DFT results

* BaV(BO3)2 [R-3]: r²SCAN+U volume per atom 11.8 Å3/atom
* MnSO4 [Cmcm]: r²SCAN+U volume per atom 11.6 Å3/atom; vs experiment: volume = 12.09 Å³/atom (diffraction)
* Cd2EuSb2 [P-3m1]: r²SCAN volume per atom 29.9 Å3/atom
* samarium oxide [R-3c]: HSE volume per atom 15.8 Å3/atom; vs experiment: Sm2O3 (C2/m): volume = 14.97 Å³/atom (diffraction)
* SrAg2C4N4 [I4/mmm]: r²SCAN volume per atom 18.2 Å3/atom
* Be2LaH7 [Cm]: r²SCAN volume per atom 8.7 Å3/atom
* EuO2H2Cl [P2_1/m]: r²SCAN+rVV10 volume per atom 11.9 Å3/atom
* NiCa2H5 [Pmn2_1]: r²SCAN volume per atom 10.8 Å3/atom
* rocksalt mercuric oxide: r²SCAN+rVV10 volume per atom 14.1 Å3/atom; vs experiment: HgO (Imm2): volume = 16.13 Å³/atom (diffraction)
* Mn6Sn2B [P-3m1]: r²SCAN volume per atom 15.0 Å3/atom
* lithium borohydride [F-43m]: r²SCAN+rVV10 volume per atom 7.7 Å3/atom
* BaGa2SiSe6 [P1]: GGA-PBE volume per atom 27.8 Å3/atom
* Sc2Ni3Si4 [Cmce]: GGA-PBE volume per atom 13.7 Å3/atom
* Sn2LiTe3 [R-3m], ISPIN = 1: r²SCAN volume per atom 29.4 Å3/atom
* marcasite-type ruthenium diarsenide: GGA-PBE volume per atom 17.2 Å3/atom; vs experiment: volume = 16.61 Å³/atom (diffraction)
* Ir2Te3 [Pbcn]: r²SCAN+rVV10 volume per atom 22.2 Å3/atom
* CdSrNa2Sb2 [Pmc2_1]: r²SCAN volume per atom 29.1 Å3/atom
* Ni4Li3O7 [R3]: r²SCAN+U+rVV10 volume per atom 8.4 Å3/atom
* MnCo2Ni3O8 [R-3m]: r²SCAN+U volume per atom 10.0 Å3/atom
* Mn2Sr4O7 [Amm2]: r²SCAN+U volume per atom 14.8 Å3/atom
* GaZnRbAs2 [I-4m2]: r²SCAN volume per atom 24.9 Å3/atom
* Fe5Li4Rb10O20 [Cmc2_1]: r²SCAN+U volume per atom 16.9 Å3/atom
* Sn5Au4 [P6_3/mmc]: r²SCAN volume per atom 23.8 Å3/atom
* LiHfTiO4 [Imma], no spin: r²SCAN volume per atom 11.6 Å3/atom
* Ni3O4 [C2/m]: r²SCAN+U volume per atom 9.8 Å3/atom
* cubic rubidium hexafluorosilicate: HSE volume per atom 17.4 Å3/atom
* FeNiRbF6 [P-6m2]: r²SCAN volume per atom 15.5 Å3/atom
* Y3Yb2P4 [R-3m]: r²SCAN volume per atom 25.1 Å3/atom
* Cu15Pd2La2 [R-3m]: r²SCAN volume per atom 14.3 Å3/atom
* CaZrGeO5 [P-1]: GGA-PBE volume per atom 13.7 Å3/atom
* SrLa3Cu4O12 [Im-3]: r²SCAN volume per atom 11.3 Å3/atom
* Os4CeB4 [P4_2/nmc]: GGA-PBE volume per atom 12.1 Å3/atom